Computed values

formula & space group & theory & result & experimental value \\
\hline
Hf2PtCu3 & P4mm & r2SCAN & absorption of a small sphere in water (400 to 700 nm) 11 μm²/μm³; absorption of a small sphere in water (700 to 1350 nm) 5.7 μm²/μm³ & - \\
tetragonal Sr$_{2}$Ag$_{2}$SeSF$_{2}$ & P4mm, tetragonal & r2SCAN & quadrupole coupling size (S) 4.63 MHz; highest NQR line (S) 2.31 MHz; field gradient Vzz (F) 0.40 ×10²¹ V/m²; field gradient's asymmetry (F) 0.58 & - \\
orthorhombic Sr$_{2}$La$_{2}$CuMnO$_{8}$ & Pmmm, orthorhombic & r2SCAN+U & field gradient Vzz (Mn) 4.48 ×10²¹ V/m²; field gradient's asymmetry (Mn) 0.19; quadrupole coupling size (Mn) 35.7 MHz; highest NQR line (Mn) 10.6 MHz & - \\
tetragonal Fr$_{3}$Co$_{2}$F$_{7}$ & I4/mmm, tetragonal & r2SCAN+U & sizes of spin moments (with spin-orbit coupling, Co) 2.61 μB & - \\
orthorhombic BaCu$_{3}$Ga & Imma, orthorhombic & r2SCAN & unscreened plasma energy of free electrons 3.39 eV; least unscreened plasma energy over polarisations 3.15 eV; lowest plasmon 10.81 eV; plasmonic quality −ε1/ε2 at 633 nm 0.44; sunlight absorbed by an opaque piece 37 %; daylight through a 10 nm film 34 % & - \\
orthorhombic AgGaP$_{2}$Se$_{6}$ & Pbca, orthorhombic & r2SCAN+rVV10 & volume 25.7 Å³/atom & volume 25.56 Å³/atom (diffraction) \\
tetragonal RbCo$_{2}$As$_{2}$ & I4/mmm, tetragonal & r2SCAN & absorption of a small sphere in water (400 to 700 nm) 17 μm²/μm³; absorption of a small sphere in water (700 to 1350 nm) 6.1 μm²/μm³ & - \\
tetragonal YMg$_{3}$Rh$_{4}$ & P4/mmm, tetragonal & r2SCAN & permittivity at 633 nm (ε1) -3.4; permittivity at 633 nm (ε2) 15 & - \\
orthorhombic Ag$_{2}$VCl$_{5}$ & Imm2, orthorhombic & HSE06 & calculated band gap 2.36 eV & - \\
LaAg2CuF8 & P-1 & r2SCAN+U & net magnetic moment 0.00 μB/atom & - \\
tetragonal PdGe$_{4}$ & P4/nbm, tetragonal & r2SCAN+rVV10 & width of hyperbolic range 0.00 eV; mean interband ε2 from 800 to 2500 nm 61 & - \\
AgBiNiF6 & P-31c & r2SCAN+U & volume 15.1 Å³/atom & - \\